DFT results

Experiment gives V3Te4 (C2/m) a volume of 22.29 Å³/atom (diffraction). When V3Te4 (C2/m, No. 12) is calculated with DFT-r2SCAN, the mean atomic volume is 24.5 Å³/atom. We ran DFT-r2SCAN on the (100) face of Cs2ZnN12 (Pca21, No. 29) (outermost layer Cs, subsurface 3 N) and found that its γ_surf is 0.19 J m⁻². We ran r2SCAN with HSE06 band edges on Ge-site Sb in alpha-quartz germanium dioxide and found that its no. of unpaired electrons for defect charge +1 is 0.00, its no. of unpaired electrons for defect charge 0 is 1 and its no. of unpaired electrons for defect charge -1 is 0.00. When N-site O in BeCN2 (I-4m2, No. 119) is calculated with r2SCAN with HSE06 band edges, the trap level Et − Ev (+1/-1) is 2.21 eV, the trap depth Ec − Et (+1/-1) is 2.79 eV, the trap level Et − Ev (-1/-2) is 4.46 eV, the trap depth Ec − Et (-1/-2) is 0.55 eV, the trap level Et − Ev (-2/-3) is 4.95 eV and the trap depth Ec − Et (-2/-3) is 0.05 eV. We ran r2SCAN with HSE06 band edges on As-site O in ordered Ga0.25Al0.75As (P-43m, No. 215) (growth conditions giving the lowest defect formation energy) and found that its defect formation energy with EF halfway between the VBM and CBM is 2.61 eV. When a complex of Ga-site Zn and a N monovacancy in gallium nitride is calculated with DFT-r2SCAN, the metastable trap level Et − Ev (+2/+1) is 0.36 eV and the metastable trap level Et − Ev (+1/0) is 0.29 eV. When a complex of Al-site Y and Al-site Zr in aluminum nitride is calculated with DFT-HSE06, the complex binding energy (EF at the VBM, positive = bound) is -0.12 eV, the complex binding energy (EF at midgap, positive = bound) is 0.00 eV, the complex binding energy (EF at the CBM, positive = bound) is 0.54 eV and the complex binding energy (neutral defects, positive = bound) is 0.25 eV. We ran DFT-r2SCAN on the (01-18) face of lead sesquioxide (R-3, No. 148) (outermost layer Pb, subsurface half a layer of O, half a layer of O, Pb, half a layer of O, Pb, half a layer of O, Pb, 2 O and Pb) and found that its mean tensile surface stress (τ11 + τ22)/2 is 0.0 N/m. We ran DFT-HSE06 on the (21-1) face of Sc2O5Se (P21/c, No. 14) (outermost layer OSe (out of Sc2OSe), subsurface O, half a layer of O, half a layer of O, O, 2 O, O, 2 Sc (out of Sc2OSe) and Sc2OSe, from the bulk band edges) and found that its ionisation energy is 7.62 eV. When the (010) face of MgCa2Sb2 (Cmc21, No. 36) (outermost layer Ca, subsurface Sb, from the bulk band edges) is calculated with r2SCAN+rVV10, the CBM depth below vacuum is 2.07 eV. When interstitial Sn in In4Sn3O12 (P1) is calculated with DFT-HSE06 (remark: further charges may be stable), the trap level Et − Ev (+4/+3) is 2.60 eV, the trap depth Ec − Et (+4/+3) is 0.14 eV, the trap level Et − Ev (+3/+2) is 2.67 eV, the trap depth Ec − Et (+3/+2) is 0.08 eV, the trap level Et − Ev (+2/+1) is 2.71 eV and the trap depth Ec − Et (+2/+1) is 0.04 eV. When Se on Sb's site in TmPtSb (F-43m) is calculated with DD-RSH-CAM (remark: 4f levels left out), the trap level Et − Ev (+1/0) is 0.62 eV and the trap depth Ec − Et (+1/0) is 0.00 eV.